First-principles data

Q: What does SevenNet-0 (machine-learned potential) give for the potassium sodium sulfide K₅NaS₃ (P6̄2m, hexagonal) (remark: without LO-TO splitting)?
A: The highest phonon wavenumber at q = 0 (without LO–TO splitting) is 265 cm^-1.

Task: estimate the EAM (force field) result for intermetallic Fe₂CoNi (P2/m, monoclinic) (remark: without LO-TO splitting).
Answer: highest phonon wavenumber at q = 0 (without LO–TO splitting) 314 cm^-1

Task: estimate the SevenNet-l3i5+D3(BJ) (machine-learned potential) result for MoS₂Se₂W (Pm, monoclinic) (-3% biaxial strain in the (001) plane) (remark: without LO-TO splitting).
Answer: highest phonon wavenumber at q = 0 (without LO–TO splitting) 417 cm^-1

Task: estimate the PET-OMAD-S (machine-learned potential) result for Ge₅Si₅Sn₂ (P1, triclinic) (remark: without LO-TO splitting).
Answer: highest phonon wavenumber at q = 0 (without LO–TO splitting) 440 cm^-1

Q: What does PET-OMat-S (machine-learned potential) give for intermetallic Li₂AgSn (F4̄3m, cubic) (remark: without LO-TO splitting)?
A: The highest phonon wavenumber at q = 0 (without LO–TO splitting) is 318 cm^-1.

Task: estimate the EAM (force field) result for alpha-Zr (P63/mmc) (+1% uniaxial strain along [11-20]) (remark: without LO-TO splitting).
Answer: highest phonon wavenumber at q = 0 (without LO–TO splitting) 181 cm^-1

Task: estimate the DFT-r2SCAN result for SeTeZn₂ (P3m1, trigonal) (remark: without LO-TO splitting).
Answer: highest phonon wavenumber at q = 0 (without LO–TO splitting) 209 cm^-1

Task: estimate the DFT-PBE result for zinc-blende GaSb (remark: without LO-TO splitting).
Answer: highest phonon wavenumber at q = 0 (without LO–TO splitting) 213 cm^-1
Experimentally, it has a highest zone-centre phonon of 225.6 cm⁻¹ (zinc blende, Raman scattering).

Q: What does SevenNet-l3i5+D3(BJ) (machine-learned potential) give for MoSSe (P-6m2) (+1% uniaxial strain along [0001]) (remark: without LO-TO splitting)?
A: The highest phonon wavenumber at q = 0 (without LO–TO splitting) is 462 cm^-1.
Measurements on MoSSe (Janus 2H-type monolayer, P3m1) find a highest zone-centre phonon of 444 cm⁻¹ (monolayer, 10 K, Raman).

Task: estimate the DFT-PBEsol result for Föppl-structure LiO (+0.75% biaxial strain in the (0001) plane) (remark: without LO-TO splitting).
Answer: highest phonon wavenumber at q = 0 (without LO–TO splitting) 829 cm^-1
Measurements on unstrained LiO (P63/mmc) find a highest zone-centre phonon of 790 cm⁻¹ (powder, Raman).

Task: estimate the DFT-PBE result for Sn2GeSi5 (Pmm2) (remark: without LO-TO splitting).
Answer: highest phonon wavenumber at q = 0 (without LO–TO splitting) 464 cm^-1

Task: estimate the SevenNet-l3i5 (machine-learned potential) result for GeIrRuSi (P4mm, tetragonal) (remark: without LO-TO splitting).
Answer: highest phonon wavenumber at q = 0 (without LO–TO splitting) 330 cm^-1

Q: What does DFT (LDA) give for zinc-blende HgTe (+1.6% uniaxial strain along [110]) (remark: without LO-TO splitting)?
A: The highest phonon wavenumber at q = 0 (without LO–TO splitting) is 117 cm^-1.
Experimentally, HgTe (zinc blende, F-43m) has a highest zone-centre phonon of 116 cm⁻¹ (film, 1.5 K, resonant Raman scattering).

Q: What does MACE-MPA-0 (machine-learned potential) give for the niobium molybdenum nitride NbMoN₂ (P3̄m1, trigonal) (remark: without LO-TO splitting)?
A: The highest phonon wavenumber at q = 0 (without LO–TO splitting) is 575 cm^-1.

Task: estimate the MACE-MPA-0 (machine-learned potential) result for the ruthenium cobalt platinum silicide Ru₂CoPtSi₈ (P4mm, tetragonal) (remark: without LO-TO splitting).
Answer: highest phonon wavenumber at q = 0 (without LO–TO splitting) 358 cm^-1

Q: What does DFT-PBE give for beta-Ge₃N₄ (P6₃/m, hexagonal) (started as P63) (remark: without LO-TO splitting)?
A: The highest phonon wavenumber at q = 0 (without LO–TO splitting) is 866 cm^-1.
In the lab, Ge3N4 (Fd-3m) shows a highest zone-centre phonon of 854 cm⁻¹ (polycrystal, Raman).

Q: What does DFT-PBE give for the lanthanum platinum aluminum germanide La₂PtAlGe₂ (Imm2, orthorhombic) (remark: without LO-TO splitting)?
A: The highest phonon wavenumber at q = 0 (without LO–TO splitting) is 334 cm^-1.

Q: What does MACE-MPA-0 (machine-learned potential) give for Br₃PSc₂ (P4/mmm, tetragonal) (remark: without LO-TO splitting)?
A: The highest phonon wavenumber at q = 0 (without LO–TO splitting) is 210 cm^-1.

Q: What does DFT-PBEsol give for Hg2STe (P3m1) (-0.5% biaxial strain in the (0001) plane) (remark: without LO-TO splitting)?
A: The highest phonon wavenumber at q = 0 (without LO–TO splitting) is 239 cm^-1.

Q: What does optB88-vdW give for AsBiSeTe₂ (R3m, rhombohedral) (on the lattice of BiSbSeTe2) (remark: without LO-TO splitting)?
A: The highest phonon wavenumber at q = 0 (without LO–TO splitting) is 171 cm^-1.

Task: estimate the CHGNet 0.3.0 (machine-learned potential) result for CsCl-type InRh (Pm-3m) (remark: without LO-TO splitting).
Answer: highest phonon wavenumber at q = 0 (without LO–TO splitting) 94 cm^-1

Q: What does DFT (LDA) give for a two-dimensional (2D) nanosheet of Se₃SiZn (remark: without LO-TO splitting)?
A: The highest phonon wavenumber at q = 0 (without LO–TO splitting) is 436 cm^-1.

Q: What does SevenNet-0 (machine-learned potential) give for the potassium lanthanum zirconium oxide KLaZr₂O₆ (Amm2, orthorhombic) (remark: without LO-TO splitting)?
A: The highest phonon wavenumber at q = 0 (without LO–TO splitting) is 732 cm^-1.

Task: estimate the PBE+D3(BJ) result for Y2Se3 (R-3m) (remark: without LO-TO splitting).
Answer: highest phonon wavenumber at q = 0 (without LO–TO splitting) 222 cm^-1

Task: estimate the PET-MAD-S 1.6 (machine-learned potential) result for K6NbPSe8 (R3) (remark: without LO-TO splitting).
Answer: highest phonon wavenumber at q = 0 (without LO–TO splitting) 414 cm^-1

Task: estimate the MACE-MPA-0 (machine-learned potential) result for Mg₄SeTe₃ (P4̄m2, tetragonal) (+0.75% biaxial strain in the (100) plane) (remark: without LO-TO splitting).
Answer: highest phonon wavenumber at q = 0 (without LO–TO splitting) 273 cm^-1

Q: What does MACE-MPA-0 (machine-learned potential) give for the lead manganese sulfide PbMnS₃ (P6₃mc, hexagonal) (remark: without LO-TO splitting)?
A: The highest phonon wavenumber at q = 0 (without LO–TO splitting) is 312 cm^-1.

Q: What does PET-MAD-S 1.6+D3(BJ) (machine-learned potential) give for C₅HfSi₄ (I4̄m2, tetragonal) (remark: without LO-TO splitting)?
A: The highest phonon wavenumber at q = 0 (without LO–TO splitting) is 892 cm^-1.

Task: estimate the DFT-PBE result for intermetallic Fe₃Ag (Pm3̄m, cubic) (remark: without LO-TO splitting).
Answer: highest phonon wavenumber at q = 0 (without LO–TO splitting) 299 cm^-1

Q: What does PET-OMAD-S (machine-learned potential) give for intermetallic AgMo₃ (Pm3̄m, cubic) (remark: without LO-TO splitting)?
A: The highest phonon wavenumber at q = 0 (without LO–TO splitting) is 237 cm^-1.

Task: estimate the GFN1-xTB (tight binding) result for C₃Ge₇ (Imm2, orthorhombic) (remark: without LO-TO splitting).
Answer: highest phonon wavenumber at q = 0 (without LO–TO splitting) 563 cm^-1

Q: What does MACE-MPA-0+D3(BJ) (machine-learned potential) give for 2H-Se₂W (+1.6% uniaxial strain along [1-100]) (remark: without LO-TO splitting)?
A: The highest phonon wavenumber at q = 0 (without LO–TO splitting) is 296 cm^-1.
Measurements on unstrained Se2W (P63/mmc) find a highest zone-centre phonon of 310 cm⁻¹ (resonant Raman scattering).